Task: estimate the DFT-r2SCAN result for IrMnMoGe (Imm2, No. 44) (remark: doubtful).
Answer: length of lattice vector a 4.298 Å, lattice parameter b 4.299 Å, c 6.080 Å, crystal density 12.29 g/cm³, mean distance to the closest neighbouring atom 2.632 Å and average nearest-neighbor distance around Ge (CN = 8) 2.633 Å

Task: estimate the DFT-HSE06 result for MoCs2OF5 (I4mm, No. 107) (-3.6% biaxial strain in the (001) plane).
Answer: length of lattice vector a 6.352 Å, c 9.611 Å, crystal density 4.049 g/cm³, mean distance to the closest neighbouring atom 2.175 Å, minimum first-shell distance around Mo 1.690 Å and distance from Mo to its farthest first-shell neighbor 1.690 Å

Q: What does DFT-r2SCAN give for Zr2HfCN2 (I4mm, No. 107)?
A: The length of lattice vector a is 3.252 Å, the c is 13.88 Å, the crystal density is 9.067 g/cm³ and the mean distance to the closest neighbouring atom is 2.280 Å.

Task: estimate the DFT-r2SCAN result for Hg3K6O (C2/m, No. 12) (at 1 GPa) (remark: doubtful: two programs disagree under PBEsol).
Answer: length of lattice vector a 13.10 Å

Task: estimate the DFT-r2SCAN result for alpha-tin.
Answer: length of lattice vector a 6.567 Å, crystal density 5.569 g/cm³, mean distance to the closest neighbouring atom 2.844 Å and average nearest-neighbor distance around Sn (CN = 4) 2.844 Å
Experimentally, it has a = 6.489 Å (α, diamond, below 13 C) and a density of 5.76 g/cm³ (grey, 298 K).

Task: estimate the DFT-r2SCAN result for Be5Pd (F-43m).
Answer: length of lattice vector a 5.975 Å, crystal density 4.716 g/cm³ and mean distance to the closest neighbouring atom 2.232 Å
Experimentally, Be5Pd (F-43m) has a = 5.98 Å (C15, ordered). Experimentally, Be5Pd (phase not stated) has a density of 4.67 g/cm³ (X-ray density).

Q: What does DFT-r2SCAN give for Ni4PdCo (P3m1, No. 156) (+1.2% uniaxial strain along [11-20])?
A: The length of lattice vector a is 2.539 Å, the c is 12.26 Å, the crystal density is 9.630 g/cm³, the mean distance to the closest neighbouring atom is 2.459 Å, the minimum first-shell distance around Pd is 2.539 Å and the distance from Pd to its farthest first-shell neighbor is 2.654 Å.

Task: estimate the r2SCAN+D3(BJ) result for ordered NbS0.75Se1.25 (P3m1, No. 156).
Answer: length of lattice vector a 3.412 Å, c 25.30 Å, crystal density 5.617 g/cm³, mean distance to the closest neighbouring atom 2.534 Å, minimum first-shell distance around Se 2.587 Å and distance from Se to its farthest first-shell neighbor 2.608 Å

Q: What does DFT-r2SCAN give for V2Fe (P-3m1) (at 5 GPa)?
A: The length of lattice vector a is 4.046 Å, the c is 4.943 Å, the crystal density is 7.476 g/cm³, the mean distance to the closest neighbouring atom is 2.451 Å, the minimum first-shell distance around Fe is 2.442 Å and the distance from Fe to its farthest first-shell neighbor is 2.500 Å.

Q: What does DFT-r2SCAN give for IrMo3Zr2 (R-3m, No. 166)?
A: The length of lattice vector a is 5.206 Å, the c is 13.62 Å, the crystal density is 10.32 g/cm³, the mean distance to the closest neighbouring atom is 2.774 Å, the minimum first-shell distance around Zr is 3.054 Å and the distance from Zr to its farthest first-shell neighbor is 3.456 Å.

Task: estimate the DFT-PBEsol result for SrCaCu2As2 (P-3m1).
Answer: length of lattice vector a 4.168 Å, c 8.147 Å, crystal density 5.482 g/cm³ and mean distance to the closest neighbouring atom 2.652 Å

Q: What does r2SCAN+D3(BJ) give for Ga2In2S3Se (Cm, No. 8) (+2% biaxial strain in the (100) plane)?
A: The length of lattice vector a is 16.07 Å, the lattice parameter b is 3.833 Å, the c is 6.659 Å, the crystal density is 4.447 g/cm³, the mean distance to the closest neighbouring atom is 2.404 Å and the minimum first-shell distance around Ga is 2.321 Å.

Q: What does DFT-r2SCAN give for SrNiSi (P4/nmm) (-1% biaxial strain in the (001) plane)?
A: The length of lattice vector a is 3.944 Å, the c is 8.984 Å, the crystal density is 4.145 g/cm³, the mean distance to the closest neighbouring atom is 2.576 Å, the minimum first-shell distance around Sr is 3.192 Å and the distance from Sr to its farthest first-shell neighbor is 3.323 Å.

Task: estimate the DFT-HSE06 result for Mg3NSb (Pm-3m).
Answer: length of lattice vector a 4.337 Å, crystal density 4.247 g/cm³ and mean distance to the closest neighbouring atom 2.348 Å

Task: estimate the DFT-r2SCAN result for CuLi5O4 (C2/m, No. 12).
Answer: length of lattice vector a 4.612 Å, lattice parameter b 9.124 Å, c 4.604 Å, crystal density 2.881 g/cm³, mean distance to the closest neighbouring atom 1.889 Å and lattice parameter β (conventional cell) 105.1 degrees

Q: What does DFT-r2SCAN give for AlB2N2P (I-4m2, No. 119) (at 10 GPa)?
A: The length of lattice vector a is 2.938 Å, the c is 12.47 Å, the crystal density is 3.320 g/cm³, the mean distance to the closest neighbouring atom is 1.747 Å, the minimum first-shell distance around P is 1.883 Å and the distance from P to its farthest first-shell neighbor is 1.883 Å.

Q: What does r2SCAN+D3(BJ) give for rock-salt zinc oxide (Fm-3m, No. 225)?
A: The length of lattice vector a is 4.251 Å, the crystal density is 7.034 g/cm³, the mean distance to the closest neighbouring atom is 2.126 Å and the average nearest-neighbor distance around Zn (CN = 6) is 2.126 Å.
Experiment gives it a = 4.27 Å (rock salt, 298 K, high-pressure phase, extrapolated to zero pressure, high-pressure X-ray diffraction) and a density of 6.91 g/cm³ (rock salt).

Task: estimate the DFT-r2SCAN result for Rh3Pt3Au2Zn4 (I4/mmm) (-2.4% uniaxial strain along [001]).
Answer: length of lattice vector a 4.257 Å, c 19.16 Å, crystal density 14.82 g/cm³, mean distance to the closest neighbouring atom 2.614 Å, minimum first-shell distance around Rh 2.574 Å and mean transverse strain ε_trans 1.131 %

Task: estimate the DFT-r2SCAN result for Al2CuSc (C2/m, No. 12).
Answer: length of lattice vector a 5.658 Å, lattice parameter b 5.663 Å, c 4.027 Å, crystal density 4.182 g/cm³, mean distance to the closest neighbouring atom 2.829 Å and average nearest-neighbor distance around Sc (CN = 12) 2.836 Å

Task: estimate the DFT-r2SCAN result for NiIr2La2 (Immm, No. 71).
Answer: length of lattice vector a 4.278 Å, lattice parameter b 5.674 Å, c 8.652 Å, crystal density 11.40 g/cm³, mean distance to the closest neighbouring atom 2.714 Å and minimum first-shell distance around Ni 2.541 Å

Q: What does DFT-r2SCAN give for GaW2C (R3m, No. 160)?
A: The length of lattice vector a is 2.995 Å, the c is 20.22 Å, the crystal density is 14.26 g/cm³, the mean distance to the closest neighbouring atom is 2.279 Å, the minimum first-shell distance around Ga is 2.731 Å and the distance from Ga to its farthest first-shell neighbor is 2.995 Å.

Task: estimate the DFT-PBEsol result for CsCl-type IrSc.
Answer: length of lattice vector a 3.191 Å, crystal density 12.12 g/cm³, mean distance to the closest neighbouring atom 2.763 Å and average nearest-neighbor distance around Ir (CN = 8) 2.764 Å
In experiments on it, a = 3.205 Å (CsCl type).

Task: estimate the DFT-r2SCAN result for half-Heusler ZrIrAs (F-43m).
Answer: length of lattice vector a 6.124 Å, crystal density 10.37 g/cm³, mean distance to the closest neighbouring atom 2.652 Å and average nearest-neighbor distance around Zr (CN = 4) 2.652 Å

Task: estimate the DFT-r2SCAN result for cadmium cyanamide (CdCN2) (R-3m, No. 166).
Answer: length of lattice vector a 3.547 Å, c 14.55 Å, crystal density 4.790 g/cm³ and mean distance to the closest neighbouring atom 1.514 Å
As measured, it has a = 3.532, c = 14.555 Å (diffraction).

Task: estimate the DFT-PBEsol result for MoMgF6 (R-3, No. 148).
Answer: length of lattice vector a 5.551 Å, c 13.62 Å, crystal density 3.210 g/cm³ and mean distance to the closest neighbouring atom 1.954 Å

Q: What does DFT-r2SCAN give for AlGaCu2O4 (P-3m1, No. 164) (at 4 GPa)?
A: The length of lattice vector a is 2.881 Å, the c is 11.36 Å, the crystal density is 5.852 g/cm³, the mean distance to the closest neighbouring atom is 1.871 Å, the minimum first-shell distance around O is 1.848 Å and the distance from O to its farthest first-shell neighbor is 1.960 Å.

Task: estimate the r2SCAN+D3(BJ) result for MoTiWS6 (P3m1, No. 156).
Answer: length of lattice vector a 3.217 Å, c 18.25 Å, crystal density 5.281 g/cm³ and mean distance to the closest neighbouring atom 2.408 Å

Q: What does HSE06+D3 give for TiSeHI (Cm)?
A: The length of lattice vector a is 3.478 Å, the c is 20.98 Å, the crystal density is 5.775 g/cm³, the mean distance to the closest neighbouring atom is 2.341 Å and the average nearest-neighbor distance around Ti (CN = 3) is 2.010 Å.

Task: estimate the DFT-r2SCAN result for perovskite potassium zinc fluoride.
Answer: length of lattice vector a 4.051 Å, crystal density 4.034 g/cm³, mean distance to the closest neighbouring atom 2.193 Å and average nearest-neighbor distance around K (CN = 12) 2.864 Å
When KZnF3 (Pm-3m) is measured, a = 4.054 Å and the density is 4.02 g/cm³ (perovskite).

Q: What does DFT-r2SCAN give for HgCs2ClBr3 (Immm, No. 71) (+1% biaxial strain in the (100) plane)?
A: The length of lattice vector a is 5.482 Å, the lattice parameter b is 5.670 Å, the c is 17.73 Å, the crystal density is 4.469 g/cm³, the mean distance to the closest neighbouring atom is 3.015 Å and the minimum first-shell distance around Cl is 2.741 Å.

Task: estimate the DFT-r2SCAN result for Lu2AsBi (R-3m, No. 166) (+1.2% biaxial strain in the (0001) plane).
Answer: length of lattice vector a 4.219 Å, c 20.61 Å, crystal density 9.938 g/cm³, mean distance to the closest neighbouring atom 2.938 Å, minimum first-shell distance around As 2.892 Å and distance from As to its farthest first-shell neighbor 2.892 Å

Q: What does DFT-r2SCAN give for SiCN2 (Pmn2_1, No. 31)?
A: The length of lattice vector a is 2.634 Å, the lattice parameter b is 4.424 Å, the c is 6.131 Å, the crystal density is 3.167 g/cm³, the mean distance to the closest neighbouring atom is 1.537 Å and the minimum first-shell distance around C is 1.459 Å.